First-principles data

When P substituting for S (site 5 of 5) in HgZn5S5Se (space group P3m1) (1 in 20) is calculated with DFT-r2SCAN, the a-axis length is 3.879 Å, the lattice parameter c is 19.41 Å, the avg. dopant–NN distance (4 neighbors) is 2.310 Å and the relative change in volume per atom is 0.012 %.
We ran DFT-r2SCAN on Si2C (space group I41/amd) and found that its a-axis length is 3.312 Å and its lattice parameter c is 14.32 Å.
When tetragonal SnTiO3 (space group P4mm) is calculated with DFT-PBEsol, the a-axis length is 3.795 Å, the lattice parameter c is 4.486 Å, the crystallographic density D_x is 5.514 g/cm3, the mean nearest-neighbor separation is 1.953 Å and the nearest-neighbor distance averaged over Ti atoms is 1.728 Å.
When Li substituting for Mg in SrMg2Rh2 (space group I4/mmm) (1 in 10) is calculated with DFT-r2SCAN, the a-axis length is 4.354 Å, the lattice parameter c is 11.00 Å, the avg. dopant–NN distance (4 neighbors) is 2.653 Å and the relative change in volume per atom is -0.624 %.
When Nb2WSi3C6 (space group P3m1) is calculated with DFT-r2SCAN, the a-axis length is 3.185 Å and the lattice parameter c is 16.39 Å.
We ran DFT-HSE06 on P-site Ge (Ge_P) in SrHfP2O8 (space group C2/m) (1 in 6) and found that its a-axis length is 8.556 Å, its lattice parameter b is 5.383 Å, its lattice parameter c is 7.483 Å, its avg. dopant–NN distance (4 neighbors) is 1.747 Å and its relative change in volume per atom is 1.994 %.
When ytterbium silver silicide (YbAg2Si2) (space group I4/mmm) is calculated with DFT-r2SCAN (remark: doubtful), the a-axis length is 4.172 Å and the lattice parameter c is 10.64 Å.
We ran DFT-r2SCAN on Ag4Cl3Br (space group I-42m) and found that its a-axis length is 6.052 Å and its lattice parameter c is 12.09 Å.
We ran r2SCAN+D3(BJ) on Te2Se (space group R3m) and found that its a-axis length is 4.065 Å, its lattice parameter c is 19.41 Å, its crystallographic density D_x is 5.993 g/cm3, its mean nearest-neighbor separation is 2.895 Å and its average layer spacing d_avg is 6.470 Å.
We ran DFT-r2SCAN on the Au-Cu compound Au7Cu2 (space group P-62m) and found that its a-axis length is 7.751 Å, its lattice parameter c is 2.842 Å, its crystallographic density D_x is 16.91 g/cm3, its mean nearest-neighbor separation is 2.731 Å and its minimum interatomic distance is 2.654 Å.
When Ti3ZnC2 (P63/mmc) is measured, a = 3.094, c = 18.721 Å (powder XRD). When Ti3ZnC2 (space group P63/mmc) is calculated with DFT-r2SCAN, the a-axis length is 3.064 Å and the lattice parameter c is 18.51 Å.
We ran DFT-PBEsol on Sb-site S (S_Sb) in HgSbP (space group P3m1) (1 in 9) and found that its a-axis length is 3.780 Å, its lattice parameter c is 5.477 Å, its avg. dopant–NN distance (3 neighbors) is 2.365 Å and its relative change in volume per atom is -2.011 %.
We ran DFT-r2SCAN on Mo-site Mn (Mn_Mo) (next to 2 Mo and 6 Ta) in Ta-Mo compound TaMo2 (space group P-3m1) (1 in 24) and found that its a-axis length is 4.501 Å, its lattice parameter c is 5.534 Å, its avg. dopant–NN distance (8 neighbors) is 2.725 Å and its relative change in volume per atom is -0.783 %.
When Cd-site Se (Se_Cd) in CdSnP2 chalcopyrite (12.5% Se) is calculated with DFT-PBEsol, the a-axis length is 5.922 Å, the lattice parameter c is 11.49 Å, the avg. dopant–NN distance (4 neighbors) is 2.675 Å and the relative change in volume per atom is 0.479 %.
When the Ir-Co-Ni compound IrCo5Ni4 (space group P3m1) is calculated with DFT-PBEsol, the a-axis length is 2.519 Å and the lattice parameter c is 19.95 Å.
When Sc-site Ga (Ga_Sc) (site 1 of 2) in yttrium scandium oxide (Y3ScO6) (space group R-3) (1 in 4) is calculated with DFT-r2SCAN, the a-axis length is 9.444 Å, the lattice parameter c is 10.82 Å, the avg. dopant–NN distance (6 neighbors) is 2.018 Å and the relative change in volume per atom is -1.266 %.
We ran DFT-r2SCAN on Cs4TeHI (space group I4mm) and found that its a-axis length is 5.770 Å and its lattice parameter c is 20.16 Å.
When Al-site Ga (Ga_Al) (7-fold site) in Sr-Cu-Al compound SrCu2Al3 (space group Cmcm) (1 in 12) is calculated with DFT-r2SCAN, the a-axis length is 10.50 Å, the lattice parameter b is 8.098 Å, the lattice parameter c is 5.147 Å, the avg. dopant–NN distance (7 neighbors) is 2.636 Å and the relative change in volume per atom is -0.297 %.
When indium gallium aluminum nitride (InGa2Al4N7) (space group R3m) is calculated with DFT-r2SCAN, the a-axis length is 3.173 Å and the lattice parameter c is 54.84 Å.
When Ni-site Fe (Fe_Ni) (10-fold site) in La-Zr-Ni-Ga compound LaZrNi4Ga2 (space group P-6m2) (6.25% Fe) is calculated with DFT-r2SCAN, the a-axis length is 4.119 Å, the lattice parameter c is 8.800 Å, the avg. dopant–NN distance (10 neighbors) is 2.664 Å and the relative change in volume per atom is 0.055 %.
When the Fe-Ga-Al compound Fe5GaAl4 (space group P4/mmm) is calculated with DFT-PBEsol, the a-axis length is 2.849 Å, the lattice parameter c is 14.21 Å, the crystallographic density D_x is 6.573 g/cm3, the mean nearest-neighbor separation is 2.460 Å and the minimum interatomic distance is 2.458 Å.
We ran DFT-HSE06 on O-site N (N_O) in potassium rhodium oxide (KRhO2) (space group R-3m) (7.14% N) and found that its a-axis length is 3.177 Å, its lattice parameter c is 17.27 Å, its avg. dopant–NN distance (3 neighbors) is 1.964 Å and its relative change in volume per atom is 0.405 %.
When barium silver copper arsenide (BaAgCuAs2) (space group P4/nmm) is calculated with DFT-r2SCAN, the a-axis length is 4.523 Å, the lattice parameter c is 10.49 Å, the crystallographic density D_x is 7.098 g/cm3, the mean nearest-neighbor separation is 2.743 Å and the avg. distance from Ag to its 4 NNs is 2.754 Å.
When the Co-Ni compound Co8Ni3 (space group C2/m) is calculated with DFT-r2SCAN, the a-axis length is 7.753 Å, the lattice parameter b is 3.535 Å, the lattice parameter c is 8.901 Å, the crystallographic density D_x is 9.164 g/cm3, the mean nearest-neighbor separation is 2.447 Å and the lattice angle β of the conventional cell is 105.8 deg.